First-principles data

We ran r2SCAN on MgZn2As2 (Ibca) and found that its average volume per atom is 21 Å³/atom. We ran r2SCAN on Ti3B2N2 (R-3m) and found that its average volume per atom is 9 Å³/atom. We ran r2SCAN on ordered BaZr₀.₈₇₅Ti₀.₁₂₅O₃ (Pm3̄m) and found that its average volume per atom is 15 Å³/atom. We ran r2SCAN+rVV10 on Sn₂Rh₃TiZr₂Li₃Ge (P4/nmm) and found that its average volume per atom is 16 Å³/atom. When Al₄Ag₁₂Mg₁₃Ge₁₆ (I4̄3m) is calculated with PBEsol, the average volume per atom is 21 Å³/atom. We ran HSE06+D3 on SiS₂F₁₂ (R3̄m) and found that its average volume per atom is 16 Å³/atom. When WSi₁₂As₆ (R3̄) is calculated with r2SCAN, the average volume per atom is 22 Å³/atom. We ran r2SCAN on magnesium nitride (Mg₃N₂) (R3m) and found that its average volume per atom is 13 Å³/atom. When iron telluride (FeTe) (P6₃/mmc) is calculated with r2SCAN, the average volume per atom is 21 Å³/atom. When it is measured, the volume is 17.67 Å³/atom (diffraction). We ran r2SCAN on ordered CeTa₁.₅Nb₁.₅S₆ (P6̄2m) and found that its average volume per atom is 21 Å³/atom. We ran r2SCAN on MgBi₂O₄ (P4₂/mbc) and found that its average volume per atom is 16 Å³/atom. When Zr4BeB3N2 (R3m) is calculated with r2SCAN, the average volume per atom is 11 Å³/atom. When NbAlO₃ (Pca2₁) is calculated with r2SCAN, the average volume per atom is 11 Å³/atom. We ran r2SCAN on V6O7 (R-3) and found that its average volume per atom is 10 Å³/atom. When CdZnAs4 (P21/c) is calculated with r2SCAN+rVV10, the average volume per atom is 25 Å³/atom. When Ge₂Si (P4₂/ncm) is calculated with r2SCANh, the average volume per atom is 22 Å³/atom. When Ti5Si3B (P63/mcm) is calculated with r2SCAN, the average volume per atom is 14 Å³/atom. When AlMn₆Si (P4/mmm) is calculated with r2SCAN, the average volume per atom is 13 Å³/atom. We ran r2SCAN on AlLiC (F4̄3m) and found that its average volume per atom is 10 Å³/atom. When Sn₂Sr₄Se₉ (Pbam) is calculated with r2SCAN+rVV10, the average volume per atom is 28 Å³/atom. As measured, it has a volume of 27.64 Å³/atom (293 K, diffraction). We ran r2SCAN on MnNaTe₂ (P3̄m1) and found that its average volume per atom is 27 Å³/atom. When V₃Sr₂Ba₂TlO₁₂ (R3̄m) is calculated with r2SCAN, the average volume per atom is 16 Å³/atom. When NbZr₅N₅H₂ (P3m1) is calculated with r2SCAN, the average volume per atom is 11 Å³/atom. We ran r2SCAN on half-Heusler YPdBi (F-43m) and found that its average volume per atom is 25 Å³/atom.